Simulation summary

## Cu16Fe6O17 (space group C2)
HSE06 results
V/N: 14.6 Å^3/atom

## scandium titanium nitride Sc₂Ti₂N₃ (space group C2/m)
r²SCAN results
V/N: 12.0 Å^3/atom

## cerium thorium oxide CeThO₄ (space group P4/mmm)
r²SCAN results
V/N: 14.0 Å^3/atom

## Cs₅Li₃Al₆TiF₃₀ (space group Cm)
r²SCAN results
V/N: 15.4 Å^3/atom

## protactinium chromium silicide Pa₃Cr₂Si₃ (space group Cmcm)
r²SCAN results
V/N: 19.0 Å^3/atom

## iron chromium nitride FeCrN₂ (space group I4̄2d)
r²SCAN results
V/N: 10.8 Å^3/atom

## aluminum hafnium nitride AlHf₃N₅ (space group Pnma)
r²SCAN results
V/N: 12.4 Å^3/atom

## barium manganese iron fluoride BaMn₃FeF₁₁ (space group R3)
r²SCAN results
V/N: 14.1 Å^3/atom

## Al2WO5 (space group P-1)
r²SCAN results
V/N: 10.9 Å^3/atom

## yttrium cobalt titanium nitride Y₂CoTi₂N₅ (space group C2/m)
r²SCAN results
V/N: 11.2 Å^3/atom

## iron aluminum silicide FeAl₂Si (space group P2₁/c), ISPIN = 1
r²SCAN results
V/N: 13.5 Å^3/atom

## anti-Ruddlesden-Popper Ba₄Sb₂O (space group I4/mmm)
r²SCAN results
V/N: 36.5 Å^3/atom
experiment: volume = 33.55 Å³/atom (diffraction)